{"formula": "NaBa2IO6", "sg": "Fm-3m", "xc": "r2SCAN", "theoretical energy band gap [eV]": 3.3}
{"formula": "NaCaAs", "sg": "P4/nmm", "xc": "HSE06", "theoretical energy band gap [eV]": 1.7}
{"formula": "SnWO4", "sg": "Cc", "xc": "HSE06", "theoretical energy band gap [eV]": 3.3, "experiment": "SnWO4 (β, P213): optical gap 2.91 eV (powder, microcubes)"}
{"formula": "ThOBr2", "sg": "P21/m", "xc": "HSE06", "theoretical energy band gap [eV]": 5.1}
{"formula": "ZnInGa2Sn", "sg": "I4mm", "xc": "r2SCAN", "theoretical energy band gap [eV]": 0.0}
{"formula": "LiSbSe2", "sg": "R-3m", "xc": "r2SCAN", "theoretical energy band gap [eV]": 0.9}
{"formula": "SnO", "sg": "C2/c", "xc": "HSE06", "theoretical energy band gap [eV]": 1.1, "experiment": "SnO (P4/nmm): band gap 0.7 eV"}
{"formula": "Zr5Pb3Ge", "sg": "P6_3/mcm", "xc": "r2SCAN", "theoretical energy band gap [eV]": 0.0}
{"formula": "Sr2CaMgSn2", "sg": "P-4m2", "xc": "HSE06", "theoretical energy band gap [eV]": 0.6}
{"formula": "PON", "sg": "P2_12_12_1", "xc": "an optimally tuned hybrid", "theoretical energy band gap [eV]": 7.6}
{"formula": "NaBaSb", "sg": "P6_3/mmc", "xc": "HSE06", "theoretical energy band gap [eV]": 0.8}
{"formula": "Mg2RhH2", "sg": "I4/mmm", "xc": "r2SCAN", "theoretical energy band gap [eV]": 0.0}